First-principles data

Tb7MnBr12 (R-3) by r2SCAN+rVV10 => volume 30.7 A^3/atom
AgK$_2$P$_4$O$_{12}$ (Cc, #9) by r2SCAN meta-GGA => E$_{hull}$ 0.0 meV per atom, cohesive energy of the solid 4.91 eV per atom, mass density 3.04 g/cm³
SnLa$_6$Sb$_2$Te$_3$ (C2/m, #12) by r2SCAN+rVV10 => V$_{zz}$ at the Sn nucleus 1.31 ×10²¹ V/m², η$_Q$(Sn) 0.69, V$_{zz}$ at the Sb nucleus 1.82 ×10²¹ V/m², η$_Q$(Sb) 0.32, size of the Sb NMR quadrupolar coupling C$_Q$ 24.0 MHz, frequency of the uppermost Sb NQR line 7.05 MHz
C$_8$H$_8$CuN$_4$NaO$_2$Se$_4$ (P2$_1$/c, #14) by HSE06 hybrid DFT => theoretical smallest direct gap 1.30 eV, theoretical electronic band gap E$_g$ with SOC included 1.27 eV
GaMoSbO6 (P42nm) by r2SCAN meta-GGA => m* of holes parallel to the (001) plane 5.5 mₑ, m$_h$* (∥ c) 14 mₑ
Hf$_2$PbSrO$_6$ (Imm2, #44) by r2SCAN meta-GGA => CBM effective mass 0.51 mₑ
CuGe$_2$As$_3$ (Imm2, #44) by r2SCAN meta-GGA => modulus of elasticity in shear 41.8 GPa, modulus of elasticity 105 GPa, Poisson ratio 0.26, mass density 5.45 g/cm³, B 72.0 GPa, universal elastic anisotropy index 0.46
AuSbO4 (C2/c) by r2SCAN meta-GGA => modulus of elasticity in shear 23.8 GPa, modulus of elasticity 59.8 GPa, Poisson ratio 0.25, mass density 6.39 g/cm³, B 36.1 GPa, universal elastic anisotropy index 3.8
copper germanium selenide (Cc, #9) by HSE06 hybrid DFT => theoretical E$_g$ 0.46 eV [measured: band gap 0.81 eV (300 K, optical absorption edge)]
ZnTi$_4$PN$_2$ (P$\bar{6}$m2, #187) by r2SCAN meta-GGA => small-sphere absorption in water over the 400–700 nm range 14 μm²/μm³, small-sphere absorption in water over the 700–1350 nm range 5.4 μm²/μm³
ZnIr$_4$La$_2$Si$_3$ (P$\bar{4}$m2, #115) by r2SCAN meta-GGA => DOS at E$_F$ with SOC 0.60 per eV per atom, cohesive energy with SOC 5.86 eV per atom
K3Na3CoBr8 (R-3m) by r2SCAN+U+rVV10 => mean K Bader volume 21.4 Å3, mean Na Bader volume 9.7 Å3, mean Co Bader volume 12.2 Å3, mean Br Bader volume 41.3 Å3